PBEsol predicts that Cd2ZnS2Se in Imm2 (-3.6% uniaxial strain along [010]) has a strain energy of 6.259 meV/atom and a σ<sub>uniaxial</sub> (tensile > 0) of -2.228 GPa.
r2SCAN gives LaTaO<sub>4</sub> in P-4m2 an atomic volume of 13 Å3/atom. Experimentally, LaTaO4 (Cmc21) has a volume of 13.70 Å³/atom (diffraction).